Computed values

Calculations on Sb substituting for Cd in Mg2CdZnTe4 (I-42m) (1 in 4) with B3PW91 (remark: doubtful) yield a net spin magnetization integrated over the cell of 1 μB.
Calculations on a S_Cl center (site 1 of 6) in Cl₃KTc (Cc, #9) (1 of 24 replaced) with DD-RSH-CAM yield a theoretical energy of the lowest unoccupied state relative to the highest occupied state of 3.450 eV, a net spin magnetization integrated over the cell of 1 μB and a max. atomic spin moment ms of 1.293 μB.
Experiment gives ClMoO5PRb (P4/nmm) a = 6.459, c = 7.459 Å (tetragonal, 293 K, single crystal XRD). Calculations on ClMoO₅PRb (P4/nmm, #129) with r2SCAN meta-GGA yield a unit cell dimension a of 6.481 angstrom, a lattice parameter c of 7.514 angstrom, a density ρ of 3.449 g cm⁻³, a ⟨dNN⟩ of 1.853 angstrom and a separation of the closest pair of atoms of 1.534 angstrom.
Calculations on a Se_As center (site 2 of 6) in As₆Ga₃In₄Sb (Cm, #8) (1 of 18 replaced) with PET-OMAD-S+D3(BJ) (machine-learned potential) yield a substitution energy E_sub of -0.46 eV.